Simulation summary

Crystal; Symmetry; System; Functional; Result; experimental value
chromium(II,III) fluoride (Cr₂F₅); C2/c; -; PBE; "unit cell dimension a 8.120 angstrom; b lattice parameter 7.516 angstrom; unit cell dimension c 7.211 angstrom; ρ_calc 3.517 g cm⁻³; ⟨d_NN⟩ 1.937 angstrom; conventional unit cell angle β 121.4 deg"; a = 7.753, b = 7.523, c = 7.448 Å (2 K, neutron powder diffraction, on the paper's own axes)
Tl₃SbBr₆; Fm3̄m; at 6 GPa; PBE; "unit cell dimension a 10.98 angstrom; ρ_calc 6.090 g cm⁻³; ⟨d_NN⟩ 2.936 angstrom; mean Br-site bond distance (CN = 2) 2.745 angstrom"; -
Ta₂CrO₆; P4₂/mnm; -; PBE+U; "unit cell dimension a 4.803 angstrom; unit cell dimension c 9.430 angstrom"; a = 4.745, c = 9.305 Å (diffraction)
Ta₂VN₃; P6̄; -; PBEsol; "unit cell dimension a 5.085 angstrom; unit cell dimension c 2.819 angstrom; ρ_calc 11.97 g cm⁻³; ⟨d_NN⟩ 2.046 angstrom; d_min(Ta–first shell) 2.018 angstrom; maximum distance from Ta to its first-shell neighbors 2.128 angstrom"; -
TaWCo3Cu; R3m; +0.5% biaxial strain in the (0001) plane; LDA; "unit cell dimension a 4.710 angstrom; unit cell dimension c 11.19 angstrom; ρ_calc 14.02 g cm⁻³; ⟨d_NN⟩ 2.429 angstrom; d_min(Cu–first shell) 2.304 angstrom; maximum distance from Cu to its first-shell neighbors 2.312 angstrom"; -
LiAuS; Fddd; +1% biaxial strain in the (100) plane; PBE; "unit cell dimension a 8.918 angstrom; b lattice parameter 9.236 angstrom; unit cell dimension c 11.42 angstrom; ρ_calc 6.666 g cm⁻³; ⟨d_NN⟩ 2.411 angstrom; d_min(Au–first shell) 2.334 angstrom"; LiAuS (Fddd): a = 8.925, b = 8.969, c = 11.206 Å (153 K, diffraction, on the paper's own axes)
ZrTaGe2; Pmm2; at 5 GPa; PBEsol; "unit cell dimension a 3.012 angstrom; b lattice parameter 4.294 angstrom; unit cell dimension c 5.291 angstrom; ρ_calc 10.13 g cm⁻³; ⟨d_NN⟩ 2.753 angstrom; d_min(Zr–first shell) 2.796 angstrom"; -
ordered Sn₀.₁₂₅Si₀.₈₇₅C; R3m; +1% biaxial strain in the (0001) plane; PBE; "unit cell dimension a 3.188 angstrom; unit cell dimension c 62.09 angstrom; ρ_calc 3.751 g cm⁻³; ⟨d_NN⟩ 1.906 angstrom; d_min(Si–first shell) 1.858 angstrom; maximum distance from Si to its first-shell neighbors 1.943 angstrom"; -
PbAl₂TiO₆; I4̄2m; -; PBE; "unit cell dimension a 5.323 angstrom; unit cell dimension c 7.375 angstrom; ρ_calc 6.438 g cm⁻³; ⟨d_NN⟩ 1.988 angstrom; d_min(O–first shell) 1.844 angstrom; maximum distance from O to its first-shell neighbors 1.998 angstrom"; -
HfZrMo2O8; C222; -; PBEsol; "unit cell dimension a 5.542 angstrom; b lattice parameter 10.44 angstrom; unit cell dimension c 5.542 angstrom; ρ_calc 6.109 g cm⁻³; ⟨d_NN⟩ 2.020 angstrom"; -
WMo₂ReS₈; Pmm2; +3% uniaxial strain along [100]; r2SCAN+D3(BJ); "unit cell dimension a 3.259 angstrom; b lattice parameter 12.22 angstrom; unit cell dimension c 5.464 angstrom; ρ_calc 6.245 g cm⁻³; ⟨d_NN⟩ 2.387 angstrom; d_min(Re–first shell) 2.358 angstrom"; -
Cu2NF; P-4m2; at 15 GPa; r²SCAN; "unit cell dimension a 2.741 angstrom; unit cell dimension c 5.542 angstrom; ρ_calc 6.387 g cm⁻³; ⟨d_NN⟩ 1.892 angstrom; d_min(F–first shell) 2.074 angstrom; maximum distance from F to its first-shell neighbors 2.074 angstrom"; -
Sn₃Si₃C₄Ge₂; P3m1; -; rev-vdW-DF2; "unit cell dimension a 3.354 angstrom; unit cell dimension c 20.66 angstrom; ρ_calc 5.227 g cm⁻³; ⟨d_NN⟩ 2.116 angstrom"; -
CoNiO₂; R3̄m; +1.2% biaxial strain in the (11-20) plane; PBE; "unit cell dimension a 2.928 angstrom; unit cell dimension c 15.33 angstrom; ρ_calc 6.637 g cm⁻³; ⟨d_NN⟩ 2.096 angstrom; d_min(Co–first shell) 2.112 angstrom; maximum distance from Co to its first-shell neighbors 2.152 angstrom"; -
NiAs-type chromium monotelluride; P6₃/mmc; -3% biaxial strain in the (0001) plane; PBEsol; "unit cell dimension a 3.908 angstrom; unit cell dimension c 6.076 angstrom; ρ_calc 7.423 g cm⁻³; ⟨d_NN⟩ 2.720 angstrom; d_min(Cr–first shell) 2.720 angstrom; maximum distance from Cr to its first-shell neighbors 3.038 angstrom"; unstrained CrTe (NiAs type, P63/mmc): a = 3.981, c = 6.211 Å
GaAl4Sb5; Cm; +2.4% biaxial strain in the (100) plane; PBE; "unit cell dimension a 14.61 angstrom; b lattice parameter 4.517 angstrom; unit cell dimension c 11.04 angstrom; ρ_calc 4.181 g cm⁻³; ⟨d_NN⟩ 2.706 angstrom; d_min(Sb–first shell) 2.703 angstrom"; -
ilmenite-type magnesium metagermanate; -; at 2.5 GPa; r²SCAN; "unit cell dimension a 4.927 angstrom; unit cell dimension c 13.65 angstrom; ρ_calc 5.031 g cm⁻³; ⟨d_NN⟩ 1.890 angstrom; mean Ge-site bond distance (CN = 6) 1.904 angstrom"; "MgGeO3 (R-3) at ambient pressure: a = 4.937, c = 13.741 Å (298 K, X-ray powder diffraction); MgGeO3 (ilmenite, R-3) at ambient pressure: density 4.97 g/cm³"
RbAgFeO₂; Cccm; -; PBE+U; "unit cell dimension a 9.881 angstrom; b lattice parameter 11.70 angstrom; unit cell dimension c 6.199 angstrom"; -
Rb₂FeSi₂O₆; C222₁; -; PBE+U; "unit cell dimension a 6.843 angstrom; b lattice parameter 10.03 angstrom; unit cell dimension c 10.52 angstrom"; -
Rb2VPAs; Immm; at 3 GPa; PBEsol; "unit cell dimension a 4.658 angstrom; b lattice parameter 4.809 angstrom; unit cell dimension c 11.10 angstrom; ρ_calc 4.380 g cm⁻³; ⟨d_NN⟩ 2.706 angstrom; d_min(V–first shell) 2.329 angstrom"; -
Ca₂ZrTiO₆; P4/mmm; -; PBEsol; "unit cell dimension a 3.990 angstrom; unit cell dimension c 7.919 angstrom; ρ_calc 4.153 g cm⁻³; ⟨d_NN⟩ 2.106 angstrom"; -
Ga₄NPAs₂; C2; -; PBEsol; "unit cell dimension a 7.538 angstrom; b lattice parameter 10.46 angstrom; unit cell dimension c 5.331 angstrom; ρ_calc 5.292 g cm⁻³; ⟨d_NN⟩ 2.152 angstrom"; -
1T-platinum disulfide; -; -; r2SCAN+rVV10; "unit cell dimension a 3.555 angstrom; unit cell dimension c 5.127 angstrom; ρ_calc 7.671 g cm⁻³; ⟨d_NN⟩ 2.390 angstrom"; a = 3.542, c = 5.043 Å (CdI2 type, single crystal), density 7.66 g/cm³ (298 K)
Ga₃Al₂InN₃P₃; P31m; +1.5% biaxial strain in the (11-20) plane; PBE; "unit cell dimension a 6.227 angstrom; unit cell dimension c 6.009 angstrom; ρ_calc 4.280 g cm⁻³; ⟨d_NN⟩ 2.100 angstrom; d_min(N–first shell) 1.989 angstrom; maximum distance from N to its first-shell neighbors 2.021 angstrom"; -
In₂Ga₃AlP₆; Cm; -; PBEsol; "unit cell dimension a 20.49 angstrom; b lattice parameter 3.938 angstrom; unit cell dimension c 6.493 angstrom; ρ_calc 4.131 g cm⁻³; ⟨d_NN⟩ 2.383 angstrom; conventional unit cell angle β 90.03 deg"; -
Ta₂W₃; Fmmm; -; PBEsol; "unit cell dimension a 3.188 angstrom; b lattice parameter 4.554 angstrom; unit cell dimension c 22.52 angstrom; ρ_calc 18.56 g cm⁻³; ⟨d_NN⟩ 2.741 angstrom; d_min(Ta–first shell) 2.771 angstrom"; -
indium nitride (InN); -; +1.6% uniaxial strain along [0001]; PBEsol; "unit cell dimension a 3.517 angstrom; unit cell dimension c 5.798 angstrom; ρ_calc 6.890 g cm⁻³; ⟨d_NN⟩ 2.157 angstrom; d_min(In–first shell) 2.157 angstrom; maximum distance from In to its first-shell neighbors 2.172 angstrom"; "unstrained InN (P63mc): density 6.89 g/cm³ (298 K, Archimedean displacement); unstrained InN (hexagonal, P63mc): a = 3.54, c = 5.704 Å"
Li₂La₂Ti₃O₁₀; I4/mmm; +1% biaxial strain in the (110) plane; PBEsol; "unit cell dimension a 3.843 angstrom; unit cell dimension c 26.51 angstrom; ρ_calc 5.049 g cm⁻³; ⟨d_NN⟩ 1.982 angstrom; d_min(Ti–first shell) 1.778 angstrom; maximum distance from Ti to its first-shell neighbors 1.964 angstrom"; unstrained Li2La2Ti3O10 (I4/mmm): a = 3.83, c = 26.56 Å (powder X-ray diffraction)
Ta₂NbCN₂; Pm; +1.5% biaxial strain in the (100) plane; PBE; "unit cell dimension a 5.200 angstrom; b lattice parameter 2.979 angstrom; unit cell dimension c 5.379 angstrom; ρ_calc 11.39 g cm⁻³; ⟨d_NN⟩ 2.104 angstrom; d_min(N–first shell) 2.040 angstrom"; -
ordered Hf₀.₇₅Ti₀.₂₅O₂; P4̄m2; at 12 GPa; PBE; "unit cell dimension a 3.496 angstrom; unit cell dimension c 10.13 angstrom; ρ_calc 9.540 g cm⁻³; ⟨d_NN⟩ 2.018 angstrom"; -
ZnTe; P6222; -; PBEsol; "unit cell dimension a 4.266 angstrom; unit cell dimension c 9.575 angstrom; ρ_calc 6.371 g cm⁻³; ⟨d_NN⟩ 2.664 angstrom"; ZnTe (cubic, F-43m): density 5.51 g/cm³ (298 K)
RbVI2O8; P-1; -; PBE+U; "unit cell dimension a 5.367 angstrom; b lattice parameter 8.238 angstrom; unit cell dimension c 10.19 angstrom"; -